Calculated properties

Calculations on CaTi2SnO6 [Pmm2] with DFT-r2SCAN yield a net magnetic moment of 0.00 μB/atom.
With r2SCAN+DMFT at 600 K with a fixed double counting, paramagnetic, we obtain for Rh4RuHf3 [Pbam] a paramagnet's gap by DMFT of 0.0 eV, a mass enhancement by DMFT of 1.11, an electronic heat capacity coefficient γ by DMFT, per formula unit of 9.6 mJ/(mol K²), an instantaneous local moment by DMFT of 1.438 μB and a lasting local moment by DMFT of 0.06 μB.
With r2SCAN+rVV10, we obtain for Mg2Cd2Te3Se [C2] a net magnetic moment of 0.00 μB/atom.
With DFT-r2SCAN, we obtain for Hf2NiN2 [P-3m1] a shear modulus of 29 GPa and a Young's modulus of 82 GPa.
With a learned potential, at 300 K with vibrations, on a structure that the potential relaxed and DFT didn't, we obtain for Ag2BaO2 [I41/amd] a volume at 300 K with vibrations by a learned potential of 18.36 Å³ per atom.
With DFT-r2SCAN, we obtain for the MnCrTi(1 0 1) surface [Amm2] a surface energy of 2.40 J/m2.
Experimentally, Sr2Mn2O5 (Pbam) has an ordered moment of 3.44 μB (for Mn, 20 K, neutron powder diffraction). Calculations on Sr2Mn2O5 [Pbam] with r2SCAN+U yield a largest atomic moment of 3.19 μB, a magnetisation of 0.00 T and a lead of parallel spins over the best other order of -44 meV per magnetic atom.
In experiments on Ba2PbO4 (I4/mmm), the band gap is 1.7 eV (tetragonal, powder). With DFT-HSE06, we obtain for Ruddlesden-Popper barium orthoplumbate [I4/mmm] a theoretical least direct gap of 3.17 eV and a theoretical band gap with spin-orbit coupling of 2.46 eV.
With DFT-r2SCAN, we obtain for Th2MnN3 [Immm] a largest atomic moment of 2.39 μB, a magnetisation of 0.00 T, a size of the spin polarisation at Fermi level of 0.00 % and a lead of parallel spins over the best other order of -75 meV per magnetic atom.
With DFT-r2SCAN, we obtain for the In2Co3Ge2(0 1 1) surface [Immm] a surface energy of 0.93 J/m2.
Calculations on Si2ON2 [Cmc21] with AFQMC on cohesion (with the RPA's size correction) yield a cohesive energy by AFQMC of 6.235 eV per atom and a share of the cohesive energy that comes from correlation of 34 %.
Calculations on BaMnSe3 [C2/c] with r2SCAN+rVV10 yield a theoretical band gap of 0.06 eV.
Calculations on the PbSr4O6(12-32) surface [R-3c] with DFT-r2SCAN yield a surface energy of 0.97 J/m2.
Calculations on the (10-1) surface of CaLaMgTaO6 [Pc] with DFT-r2SCAN yield a surface energy of 1.44 J/m2.
With DFT-HSE06, we obtain for MnCeBa2O5 [Pnma] a formation energy of -2.79 eV/atom.
Calculations on PtBaSi [P213] with DFT-r2SCAN yield a bulk modulus of 81 GPa.
Calculations on the Sc3PbN2(10-11) surface [P63/mmc] with r2SCAN+rVV10 yield a surface energy of 1.63 J/m2.
With DFT-r2SCAN, we obtain for Rh4CaSi3 [P4/mmm] a net magnetic moment of 0.00 μB/atom.
With r2SCAN+rVV10, we obtain for GaScTe3 [Cmc21] a net magnetic moment of 0.00 μB/atom.
With DFT-r2SCAN, we obtain for the orthorhombic NbCaO3(1 2 1) surface a work function of 2.97 eV.
When MnB2 (P6/mmm) is measured, the work function is 4.13 eV (298 K). Calculations on the AlB2-type manganese diboride(11-22) surface [P6/mmm] with DFT-r2SCAN yield a work function of 4.82 eV.
Calculations on the UNiBa2O6(1 1 1) surface [Fm-3m] with r2SCAN+U yield a surface energy of 0.98 J/m2.
With DFT-r2SCAN, we obtain for CuAl2Cr3S8 [R3m] a density of 3.59 g/cm³, an energy above competing phases of -4 meV/atom and a cohesive energy of 4.33 eV/atom.
Calculations on SrP [P-62m] with diffusion Monte Carlo on cohesion (with LDA's fixed nodes, against r2SCAN+rVV10) yield a correction by diffusion Monte Carlo to the cohesive energy of -0.32 eV per atom.